Simulation summary

Ti3Ta2C4 [C2/m] was studied in DFT (r2SCAN), where its bulk modulus equals 235 GPa.
Within DFT (r2SCAN), Cr2Ca5N7 [P-1] is found to have a shear modulus of 50 GPa and a Young's modulus of 126 GPa.
Mg5ZnN4 [Pmmn] was studied in hybrid DFT (HSE06), where its calculated band gap equals 2.07 eV.
The (111) surface of ErNiRh2B [P4/mmm] (no spin) was studied in DFT (r2SCAN), where its work function equals 4.54 eV.
Within r2SCAN+U, Fe4CoBi5O15 [P1] is found to have a bulk modulus of 77 GPa.
Within r2SCAN with the gap of HSE06, with independent particles, Sr2ZnIrO6 [I4/m] is found to have a film's extinction coefficient k at 248 nm of 0.43 and a film's refractive index n at 248 nm of 1.78.
Within revTPSS, Y2In [P63/mmc] is found to have a density of 5.85 g/cm³ and a states at Fermi level of 1.55 per eV per atom.
BiScTeO6 [P-31c] was studied in hybrid DFT (HSE06), where its calculated least direct gap equals 3.52 eV and its calculated band gap with spin-orbit coupling equals 3.12 eV.
Within DFT (r2SCAN), ZrCuTlSe3 [Cmcm] is found to have a free path beyond which half of the heat is carried at 300 K by the Boltzmann equation in r2SCAN of 3.2 nm, a mean lattice thermal conductivity with one isotope of each element at 300 K by the Boltzmann equation in r2SCAN of 1.07 W/(m K) and a share of the heat-carrying phonons' scattering that is by four-phonon collisions at 300 K by the Boltzmann equation in r2SCAN of 18.1 %.
AlV2N [P63/mmc] was studied in DFT (PBEsol), where its bulk modulus equals 189 GPa.
Within r2SCAN+rVV10, the (01-12) surface of Tl6WO12 [R-3] is found to have a surface energy of 0.90 J/m2.
Within DFT (r2SCAN), the (010) surface of CuCdAlTe3 [Cm] is found to have a surface energy of 0.33 J/m2.
Within r2SCANh, wolframite InTaO4 [P2/c] is found to have a static permittivity of 16.5.
Within hybrid DFT (HSE06), ilmenite-type magnesium metastannate is found to have a net moment of 0.00 μB/atom.
Within Boltzmann equation in r2SCAN, calcium ferrite-type strontium indium oxide is found to have a share of the lattice thermal conductivity that is tunnelling between modes at 300 K by the Boltzmann equation in r2SCAN of 6.04 %, a ratio of the best direction's lattice thermal conductivity to the worst's at 300 K by the Boltzmann equation in r2SCAN of 2.03, a lattice thermal conductivity in its worst direction at 300 K by the Boltzmann equation in r2SCAN of 5.18 W/(m K), a mean width of the phonons, as a share of their frequency, at 300 K by the Boltzmann equation in r2SCAN of 2.04 % and a mean lattice thermal conductivity at 300 K by the Boltzmann equation in r2SCAN of 7.11 W/(m K).
dipotassium hexachlororuthenate (K2RuCl6) [C2/m] was studied in DFT (r2SCAN), where its depth of absorption at 30.4 nm by TDDFT equals 83.4 nm, its depth of absorption at 58.4 nm by TDDFT equals 9.4 nm, its reflectance at 30.4 nm by TDDFT equals 0.52 % and its reflectance at 58.4 nm by TDDFT equals 8.8 %.
Ta2La3N6 (001) [I4/mmm] was studied in DFT (r2SCAN), where its surface energy equals 1.09 J/m2.
Within DFT (r2SCAN), Zr2CN [R-3m] is found to have a width of the hyperbolic range of photon energy of 0.00 eV, a chroma C* of 24, a lightness L* of 53, a redness a* of 23, a yellowness b* of -3 and a least plasma energy over polarisations of 6.38 eV.
Within r2SCAN+rVV10, Nb3B2 [P4/mbm] is found to have a shear modulus of 181 GPa and a Young's modulus of 437 GPa.
Zn2SnGeP4 [I-4] was studied in hybrid DFT (HSE06), where its calculated least direct gap equals 2.01 eV.
Within r2SCAN+U, VHfO4 [P2/c] is found to have a density of 7.90 g/cm³ and an energy above competing phases of 13 meV/atom.
Within r2SCAN+rVV10, copper (Cu) is found to have an energy of formation of 0.00 eV/atom.
The (131) face of magnesium orthogermanate (Mg2GeO4) [Cmc21] was studied in DFT (r2SCAN), where its surface energy equals 1.19 J/m2.
Within harmonic phonons in HSE06 (as a correction to r2SCAN's, with PBEsol+U's Born charges), FeNd3O6 [Cmc21] is found to have a mean phonon frequency by HSE06 of 308 cm⁻¹, a zero-point energy by HSE06 of 57.2 meV per atom, a lowest phonon among the waves that double the cell (negative if imaginary) by HSE06 of 56 cm⁻¹, a top of the phonon spectrum by HSE06 of 669 cm⁻¹ and a mean force constant of Fe by HSE06 of 339.7 N/m.
Within hybrid DFT (HSE06), 1T-hafnium(IV) selenide is found to have a calculated least direct gap of 2.26 eV. In experiments on it, the smallest direct gap is 2.02 eV (1T, reflectivity).
Within HSE06, without spin-orbit coupling, disodium metasilicate (Na2SiO3) [Cmc21] is found to have a calculated band gap in the photodiode of 5.75 eV.
MoVFeO7 [P-1] was studied in PBEsol+DMFT at 600 K with no U on the anions, paramagnetic, at long wavelengths, where its long-wave refractive index by DMFT equals 2.226.
Within DFT (r2SCAN), AlZnPS [Pmn21] is found to have a net moment of 0.00 μB/atom.
Within DFT (r2SCAN), ScNb3O9 [P21/m] is found to have an electronic permittivity by r2SCAN of 5.86.
Within hybrid DFT (HSE06), Bi3Ag25O18 [P-3] is found to have a calculated band gap of 1.06 eV.
Within Boltzmann equation in r2SCAN+rVV10, with S's mass set to 79, HgCu2SiTe2S2 [C2] (temperature: 300, mass of: S, mass: 79.0) is found to have a share of the lattice thermal conductivity that is tunnelling between modes at 300 K by the Boltzmann equation in r2SCAN, with one element's mass changed of 6.47 %, a share of the heat-carrying phonons' scattering that is by four-phonon collisions at 300 K by the Boltzmann equation in r2SCAN, with one element's mass changed of 23.1 %, a free path beyond which half of the heat is carried at 300 K by the Boltzmann equation in r2SCAN, with one element's mass changed of 50.2 nm, a lattice thermal conductivity along a at 300 K by the Boltzmann equation in r2SCAN, with one element's mass changed of 1.30 W/(m K), a lattice thermal conductivity along b at 300 K by the Boltzmann equation in r2SCAN, with one element's mass changed of 1.42 W/(m K) and a lattice thermal conductivity along c at 300 K by the Boltzmann equation in r2SCAN, with one element's mass changed of 1.62 W/(m K).
CaIn2N2 [R-3m] was studied in DFT (r2SCAN), where its net moment equals 0.00 μB/atom.